Crystal; Symmetry; Case; experiment; Theory; Remark; Result
hexagonal Laves phase Al2Hf; -; (0001) in-plane biaxial strain of +1.6%; -; DFT (PBEsol); -; "electronic DOS in a window of about ±0.4 eV centered on the Fermi energy 0.382 states/eV per atom; E(ε) − E(0) 7.255 meV atom⁻¹; average in-plane stress (tensile positive) 4.209 GPa"
GeNi3PtSi3; Pm, monoclinic; [010] axis strained by +2.4%, remaining dimensions unchanged; -; DFT (PBE); -; electronic DOS in a window of about ±0.2 eV centered on the Fermi energy 0.306 states/eV per atom
magnesium telluride; Fm-3m, cubic; NaCl-type starting structure; MgTe (F-43m): band gap = 3.6 eV; DFT (PBE); -; theoretical band gap E_g 0.46 eV
N8Nb3Ti4Zr; R3m, rhombohedral; -; -; PET-OMAD-S (machine-learned potential); -; cell volume per atom 10.1 Å^3/atom
Ge2HfMn6Sn4; P6/mmm, hexagonal; -; -; SCAN; doubtful: it includes the strain energy of another functional's geometry; formation energy per atom -0.19 eV/atom
GeIrNb; Pnma, orthorhombic; -; a = 6.455, b = 3.892, c = 7.411 Å (diffraction, on the paper's own axes); DFT (PBE); -; "cell parameter a 6.502 Å; cell length b 3.923 Å; c 7.460 Å; mass density 12.49 g/cm³; nearest-neighbor distance averaged over all atoms 2.550 Å; minimum first-shell distance around Ge 2.469 Å"
GeSiSn; P3m1, trigonal; -2.4% uniaxial strain parallel to [0001]; -; DFT (PBE); -; "electronic DOS in a window of about ±0.2 eV centered on the Fermi energy 0.047 states/eV per atom; E(ε) − E(0) 5.655 meV atom⁻¹; uniaxial stress (+ tensile, − compressive) -2.760 GPa"
O5TaV; P2/m, monoclinic; -; -; DFT (PBEsol); -; formation energy per atom -2.51 eV/atom
CO4Sn; Cc, monoclinic; -; -; DFT (PBE); -; "Voigt–Reuss–Hill shear modulus 23.71 GPa; Young's modulus E in the Hill approximation 60.13 GPa; VRH Poisson's ratio 0.268; longitudinal wave velocity of the polycrystalline aggregate 4.321 km s⁻¹; v_t (polycrystal) 2.434 km s⁻¹"
As7Ga3In4; R3m, rhombohedral; (0001) in-plane biaxial strain of -2%; -; SevenNet-l3i5+D3(BJ) (machine-learned potential); -; cell volume per atom 25.5 Å^3/atom
Nd3Mn2Sn7; Cmmm; -; -; DFT (PBE); -; "cell parameter a 4.734 Å; cell length b 27.71 Å; c 4.672 Å"
FeGa2Te4; P-42m, tetragonal; -; -; hybrid DFT (HSE06); -; largest on-site spin moment 3.469 Bohr magnetons
In3AlAs4; P3m1; -; -; DFT (PBEsol); -; bulk modulus K 57 GPa
CaTiO2F2; R3m; -; -; DFT (PBEsol); doubtful; reciprocal of the direction-averaged inverse hole effective mass 2.695 m_e
LaYAl2O6; R32; -2% biaxial strain in the (10-10) plane; -; DFT (PBEsol); doubtful: the cells may differ in a second way, such as a distortion that only some of them made, so their differences needn't come from the stated change; m_e* 0.91 m_e
Fe3GeMn6Si2; P-3m1, trigonal; (0001) in-plane biaxial strain of -1.5%; -; LAK; -; "electronic DOS in a window of about ±0.4 eV centered on the Fermi energy 0.486 states/eV per atom; spin polarisation of the electronic states near the Fermi level 2.98 %; largest on-site spin moment 2.878 Bohr magnetons"